PBEsol predicts that KMoS2 (space group P-1) (-1% uniaxial strain along [100]) has an effective mass of electrons of 0.53 mₑ.

PET-OMat-S (machine-learned potential) gives CoGe (space group Pm$\bar{3}$m) an average volume per atom of 12.5 Å^3/atom.

PBE gives AlTiO3 (space group No. 156) (remark: doubtful: it includes the strain energy of another functional's geometry) a formation enthalpy of -2.75 eV/atom.

r2SCAN+D3(BJ) predicts that AlN (-2.4% biaxial strain in the (10-10) plane, other dimensions held) has a frequency of the lowest Γ-point optical mode (negative values denote imaginary frequencies) of 248.7 cm^-1 and a one-third of the trace of the high-frequency dielectric tensor of 4.120. In the lab, unstrained AlN (P63mc) shows an electronic permittivity of 4.6.

HSE03 gives B$_2$NP (space group R3m) (+1% biaxial strain in the (0001) plane) a calculated E$_g$ of 0.91 eV.

PBEsol gives PdAu4 (space group C2/m) (+3% biaxial strain in the (010) plane) a lattice constant a of 9.714 angstrom, a unit-cell edge length b of 2.791 angstrom, a length of lattice vector c of 7.163 angstrom, a crystallographic density D$_x$ of 17.72 g/cc, a mean nearest-neighbour distance of 2.791 angstrom and a shortest bond length from Pd to its first coordination sphere of 2.791 angstrom.

PW91 predicts that ordered In$_{0.25}$Ga$_{0.25}$Al$_{0.5}$P (space group P3m1) has a frequency of the lowest Γ-point optical mode (negative values denote imaginary frequencies) of 56.21 cm^-1.

EAM (force field) gives fcc Mo (remark: doubtful: the cell is unstable against strain in DFT) a bulk modulus K of 134 GPa. In experiments on Mo (bcc, Im-3m), the bulk modulus is 273 GPa (powder, 300 K, synchrotron XRD in diamond anvil cell).